Within r²SCAN, Cs2Mg2PtTiSb2O12 [P312] is found to have a mean atomic volume of 17.3 Å³/atom. La3Ge2Si [Cmcm] was studied in r²SCAN, where its mean atomic volume equals 26.7 Å³/atom. Ni2PtCu2Al5 [P3m1] was studied in r²SCAN, where its mean atomic volume equals 14.1 Å³/atom. Within GGA-PBEsol, TiVB3 [Cmcm] is found to have a mean atomic volume of 8.6 Å³/atom. YTi3TaN5 [Pmmn] was studied in GGA-PBEsol, where its mean atomic volume equals 10.6 Å³/atom. BaHg3ZnTe5 [P213] was studied in r²SCAN, where its mean atomic volume equals 35.2 Å³/atom. Within HSE06, TiSn2O6 [P-421m] is found to have a mean atomic volume of 11.4 Å³/atom. Mg3In28CrN32 [P3m1] was studied in r²SCAN, where its mean atomic volume equals 15.2 Å³/atom. Lu5Si9N17 [P-42m] was studied in r²SCAN, where its mean atomic volume equals 12.3 Å³/atom. Within r²SCAN, RbLuSe2 [R-3m] (ISPIN = 1) is found to have a mean atomic volume of 29.6 Å³/atom. In the lab, RbLuSe2 (R-3m) shows a volume of 29.06 Å³/atom (153 K, diffraction). K2NbO3F [I4mm] was studied in HSE06, where its mean atomic volume equals 15.4 Å³/atom. Sc2ZrTaReOs3 [Pmm2] was studied in r²SCAN, where its mean atomic volume equals 16.6 Å³/atom. Mo3ZnSi5 [I4mm] was studied in r²SCAN, where its mean atomic volume equals 13.7 Å³/atom. VRe2C2 [P63/mmc] was studied in r²SCAN, where its mean atomic volume equals 10.6 Å³/atom. Within r²SCAN, In2TiWB4O6N4 [P312] is found to have a mean atomic volume of 15.7 Å³/atom. Within r²SCAN, Sc4As3Se [Cmmm] is found to have a mean atomic volume of 20.5 Å³/atom. Pt2AsTe3 [C2/m] was studied in r²SCAN, where its mean atomic volume equals 24.4 Å³/atom. Al3BN4 [I-42m] was studied in r²SCAN, where its mean atomic volume equals 9.2 Å³/atom. Within r²SCAN, LaPaO4 [P4/mmm] is found to have a mean atomic volume of 14.0 Å³/atom. actinium(III) iodide [P63/mmc] was studied in r²SCAN+rVV10, where its mean atomic volume equals 53.0 Å³/atom. Within r²SCAN, PbSi2O5 [P21/c] is found to have a mean atomic volume of 15.8 Å³/atom. Within rev-vdW-DF2, CoScTe [F-43m] is found to have a mean atomic volume of 18.2 Å³/atom. Within r²SCAN, MgInBO4 [Pnma] is found to have a mean atomic volume of 10.0 Å³/atom. Within rev-vdW-DF2, MgSbTe2I [R-3m] is found to have a mean atomic volume of 32.3 Å³/atom. Mn2Co [I4/mmm] was studied in r²SCAN, where its mean atomic volume equals 12.6 Å³/atom. Zr4Mn3Fe3CoRu [P3m1] was studied in r²SCAN, where its mean atomic volume equals 15.5 Å³/atom. Within r²SCAN, LiNdRuSi [P4/nmm] is found to have a mean atomic volume of 23.2 Å³/atom. Within r²SCAN, CsHf3Ta2B12 [Pbcm] is found to have a mean atomic volume of 13.0 Å³/atom. Within r²SCAN+rVV10, CdBe3Te4 [Pmn21] is found to have a mean atomic volume of 25.0 Å³/atom. In2AlAs3 [C2221] was studied in r²SCAN+rVV10, where its mean atomic volume equals 26.1 Å³/atom. HfMo3O8 [P3m1] was studied in HSE06, where its mean atomic volume equals 11.4 Å³/atom. IrTa7Nb7ReO40 [P1] was studied in r²SCANh, where its mean atomic volume equals 17.7 Å³/atom.